DFT results

Calculations on barium tin oxide (BaSn3O4) (space group #190) with r2SCAN+D3(BJ) yield a theoretical widest DOS gap near the Fermi level EF of 2.149 eV and a theoretical occupied-unoccupied gap of 2.149 eV.

With DSH, we obtain for a neutral tellurium-on-gallium antisite defect (TeGa) (site 4 of 4) in Ga4 S3 Te1 (space group #156) (32-atom supercell) (remark: doubtful) a theoretical widest DOS gap near the Fermi level EF of 0.486 eV and a theoretical occupied-unoccupied gap of 0.486 eV.

Calculations on the (110) surface plane of TiPt2Al intermetallic (space group #123) (6.0 Å thick layer) with GGA-PBEsol (remark: doubtful) yield a N(E) within ~0.2 eV of EF of 0.950 states/eV per atom.

With r²SCAN, we obtain for the (100) surface plane of lanthanum platinum germanide (LaPtGe3) (space group #10) (4.2 Å thick layer) a N(E) within ~0.2 eV of EF of 0.551 states/eV per atom.

With HSE03, we obtain for the (10-10) surface plane of Zr2Co3Al intermetallic (space group #194) (13.1 Å thick layer) a WF of 3.69 eV.

With LDA (VWN), we obtain for stannic sulfide (space group #166) a theoretical minimum direct band gap of 1.577 eV. Measurements on SnS2 (P-3m1) find a smallest direct gap of 2.88 eV (optical measurement).

Calculations on cadmium at the tin position (CdSn) (next to 6 In and 6 Sn) in In7Sn5 intermetallic (space group #25) (1/15 substitution) with GGA-PBEsol yield a N(E) within ~0.4 eV of EF of 0.454 states/eV per atom.

Calculations on Al2 B3 N6 Sc1 (space group #8) with DD-RSH-CAM yield a theoretical widest DOS gap near the Fermi level EF of 4.954 eV and a theoretical occupied-unoccupied gap of 4.954 eV.

With r²SCAN, we obtain for the (10-10) surface of BaY3Ru (space group P63/mmc) (13.4 Å film) a specific surface energy of 0.58 J/m2.

With SG4, we obtain for the (110) surface of RhNi4Al5 (space group P4/mmm) (8.2 Å film) a WF of 4.75 eV.

Calculations on a neutral vacancy on the molybdenum sublattice (VMo) in C4 Mo1 Si3 (space group #25) (32-atom supercell) with DFT-LDA yield a N(E) within ~0.4 eV of EF of 0.283 states/eV per atom.

With HSE, we obtain for the (001) surface plane of TaPd2 intermetallic (space group #139) (4.2 Å thick layer) a theoretical energy gap of 0.00 eV.